DFT results

[PBEsol] luzonite-type Ga0.75Al0.25As: volume = 22.7 A^3/atom
[PBEsol] LiI in Fm-3m, +2% uniaxial strain along [001]: volume = 26.0 A^3/atom; vs experiment: unstrained LiI (Fm-3m): volume = 27.00 Å³/atom (diffraction)
[PBEsol+SOC] TaVC2 in P-3m1, on the lattice of MoVC2: density of electronic states g(E) within roughly 0.2 eV on either side of the Fermi level = 0.654 states/eV per atom, average band velocity magnitude at EF = 3.468 10⁵ m/s
[r2SCAN] diamond-cubic Ge in Fd-3m: computed minimum direct energy gap = 0.333 eV
[revPBE] TiW3Al2C2 in P3m1: computed VBM–CBM gap = 0.00 eV
[PBEsol] Si2As2O in Cmc2_1: E_f = -0.69 eV per atom
[PBEsol] Ga2Se3 in C2/m: density of electronic states g(E) within roughly 0.2 eV on either side of the Fermi level = 0.090 states/eV per atom
[PBEsol] AlBN2 in R3m, +0.8% biaxial strain in the (0001) plane: vt (polycrystal) = 6.391 km s⁻¹, Debye temperature ΘD from the average sound velocity = 1044 K